Simulation summary

| crystal | case | measured | functional | volume [Å³/atom] |
|---|---|---|---|---|
| pyrite-type iridium oxide | at 5 GPa | IrO2 (P42/mnm) at ambient pressure: volume 10.68 Å³/atom (diffraction) | MS-PBEl | 9.7 |